LDA gives Au2InSc [Fm-3m, no. 225] (compare: mixture) a V_LDA of 18.11 Å³/atom and an E_form calculated within the LDA of -0.694 eV per atom. Measurements on it find a volume of 18.73 Å³/atom (diffraction).
r2SCAN+rVV10 predicts that Bi2SrZn (105) [I4/mmm, no. 139] has a surface energy of 0.6 J/m2.
band alignment in G0W0 (on r2SCAN's bands) gives AcAlO3 (211) [Pm-3m, no. 221] (remark: about 1.2 eV less on a face of like energy) a quasiparticle ionisation energy (IE) from G_0W_0 of 7.79 eV and an E_vac − E_CBM (G0W0, most stable face) of 1.55 eV.
r2SCAN gives Nb2B3 [Cmcm] a total magnetic moment per atom of 0.0 μ_B/atom.
G₀W₀@HSE06 with spin-orbit coupling predicts that W2NCl9 [P21/c] (start: HSE06) has a calculated electronic band gap of 3.1 eV.
HSE06 gives a neutral Se monovacancy in ordered Cd0.8Zn0.2Se [I-4, no. 82] a vacancy-induced change in total magnetic moment of 0.00 μ_B.
DD-RSH-CAM with spin-orbit coupling predicts that CdCuGaS3 [Cm, no. 8] has a calculated electronic band gap of 2.0 eV.
r2SCAN predicts that Al8Ho2Ni [P4/mmm, no. 123] has a formation energy per atom of -0.5 eV per atom.